First-principles data

Task: estimate the MS1 result for PbMg2ZnTe4 (space group Pmm2).
Answer: mean electron effective mass 0.56 m_e

Task: estimate the DFT-r2SCAN result for Zr6C3N2 (space group C2/m).
Answer: density of states within about 0.4 eV of the Fermi level 0.298 states/eV per atom

Q: What does DFT-HSE06 give for Ni3AgCu2Al2 (space group Pmmm) (on the lattice of Pt3AgCu2Al2)?
A: The elastic Debye temperature is 332.9 K.

Q: What does DFT-r2SCAN give for CuCoMg2N2 (space group Pmmm, orthorhombic)?
A: The density of states within about 0.4 eV of the Fermi level is 0.169 states/eV per atom and the largest spin moment on one atom is 1.521 μB.

Q: What does MS-B86bl give for BaHSI (space group P63mc)?
A: The computed band gap is 4.6 eV.

Task: estimate the PET-OMat-S (machine-learned potential) result for CdAu2Te2 (space group P2_1/m, monoclinic) (remark: without LO-TO splitting).
Answer: highest zone-center phonon frequency 130 cm-1

Q: What does OFR2 give for Cu5Pt3 (space group Cmmm, orthorhombic)?
A: The density of states within about 0.2 eV of the Fermi level is 0.580 states/eV per atom.

Q: What does vdW-DF give for Pt3CoNb4Ge4 (space group Pm, monoclinic)?
A: The density of states within about 0.4 eV of the Fermi level is 0.621 states/eV per atom.

Q: What does PBEsol+SOC give for MoBaH6 (space group R-3m, rhombohedral)?
A: The density of states within about 0.2 eV of the Fermi level is 0.190 states/eV per atom, the largest spin moment on one atom is 1.978 μB and the largest orbital moment on one atom, in size is 0.009 μB.

Task: estimate the PET-OMAD-S (machine-learned potential) result for CuNi2AuIn2 (space group Cmmm) (-3% uniaxial strain along [001]) (remark: doubtful: it relaxed to a cell whose proportions differ from the given one's by over 8%).
Answer: energy relative to the unstrained cell 7.890 meV/atom and uniaxial stress, positive in tension -4.858 GPa

Q: What does WC give for Mn6ZrGe6 (space group P6/mmm, hexagonal) (parallel spin alignment)?
A: The volume is 14 Å³/atom.
In the lab, Mn6ZrGe6 (P6/mmm) shows a volume of 14.27 Å³/atom (diffraction).

Q: What does DFT-PBEsol give for Pd2Co (space group C2/m, monoclinic) (ferromagnetic) (remark: without LO-TO splitting)?
A: The highest zone-center phonon frequency is 265 cm-1.

Task: estimate the DFT-r2SCAN result for Al5P4Sb (space group R3m, rhombohedral).
Answer: volume 22 Å³/atom

Task: estimate the DFT-r2SCAN result for Ca2Ba2Sb2Se (space group I4/mmm, tetragonal).
Answer: mean electron effective mass 0.27 m_e

Task: estimate the DFT-PBEsol result for TiMoNiAl5 (space group Pmm2).
Answer: density of states within about 0.2 eV of the Fermi level 0.585 states/eV per atom

Q: What does DFT-PBEsol give for Be2HgS2Te (space group P3m1, trigonal)?
A: The density of states within about 0.4 eV of the Fermi level is 0.254 states/eV per atom.

Task: estimate the PET-OMat-S (machine-learned potential) result for Ni2Pt2Co3Mn (space group P-4m2, tetragonal).
Answer: shear modulus (Hill average) 84.89 GPa, Young's modulus (Hill average) 213.3 GPa, elastic constant C11 218.1 GPa, elastic constant C12 116.8 GPa, elastic constant C13 110.5 GPa and elastic constant C33 204.6 GPa

Task: estimate the GFN1-xTB (tight binding) result for AgW6Se8 (space group R-3, rhombohedral).
Answer: lowest optical phonon at the zone centre (negative if imaginary) -37.21 cm⁻¹

Task: estimate the SCAN result for GaAlSc6O (space group P4_2/mmc, tetragonal) (remark: doubtful: it includes the strain energy of another functional's geometry).
Answer: energy relative to the F-43m order 0.045 meV/atom

Q: What does r2SCAN+rVV10 give for YOBr (yttrium oxybromide) (space group R-3m, rhombohedral) (constrained to the YOCl lattice)?
A: The mean electron effective mass is 1.22 m_e.

Task: estimate the OFR2 result for NaLiZrF6 (space group P312) (on the lattice of NaLiTiF6).
Answer: hole mass (harmonic mean over directions) 2.117 m_e

Task: estimate the DFT-r2SCAN result for HgMg4Te5 (space group R-3m, rhombohedral).
Answer: density 5.785 g/cm³, mean distance to the nearest neighbour 2.986 Å, lattice constant a 4.225 Å, lattice constant c 52.12 Å and mean distance from the Te site to its 6 nearest neighbours 2.995 Å

Task: estimate the DFT-PBEsol result for mu-Fe6Ta7.
Answer: net magnetic moment 0.5 μB/atom

Task: estimate the DFT-r2SCAN result for ZrTeSe (space group P-3m1, trigonal) (constrained to the PdTeSe lattice).
Answer: density of states within about 0.4 eV of the Fermi level 0.308 states/eV per atom

Q: What does DFT-PBEsol give for Sn2CoCu4Ag (space group Pmm2, orthorhombic) (ε_biax = +2% in the (010) plane)?
A: The mean in-plane stress, positive in tension is 3.898 GPa.

Task: estimate the DFT-r2SCAN result for V2HfN2 (space group Immm, orthorhombic) (constrained to the HfTi2N2 lattice).
Answer: density of states within about 0.2 eV of the Fermi level 0.760 states/eV per atom, shear modulus (Hill average) 88.24 GPa, Young's modulus (Hill average) 224.2 GPa, Poisson's ratio (Hill average) 0.271, longitudinal speed of sound in a polycrystal 5.805 km/s and transverse speed of sound in a polycrystal 3.256 km/s

Task: estimate the SevenNet-l3i5 (machine-learned potential) result for In2Ni4Au3 (space group C2/m, monoclinic).
Answer: formation energy -0.1 eV/atom

Task: estimate the DFT-HSE06 result for TaAlPb2O6 (space group R-3, rhombohedral).
Answer: computed smallest direct gap 4.389 eV

Q: What does DFT (LDA) give for Ti3SiB (space group Cmcm) (at 4 GPa)?
A: The density of states within about 0.2 eV of the Fermi level is 0.727 states/eV per atom.

Q: What does r2SCAN+rVV10 give for CrW2Se4Te2 (space group P3m1, trigonal) (ε_biax = -0.75% in the (0001) plane)?
A: The lattice constant a is 3.326 Å, the lattice constant c is 20.85 Å, the density is 8.236 g/cm³, the mean distance to the nearest neighbour is 2.555 Å, the shortest distance from Cr to its first shell of neighbours is 2.589 Å and the longest distance from Cr to its first shell of neighbours is 2.589 Å.

Q: What does DFT-PBEsol give for CdIn2SiO6 (space group R3)?
A: The mean electron effective mass is 0.20 m_e.

Q: What does TM give for ZnSnMg2O4 (space group P2/m, monoclinic) (pressurized to 8 GPa) (remark: doubtful: the gap is so narrow that the bands may be inverted)?
A: The hole mass (harmonic mean over directions) is 0.830 m_e.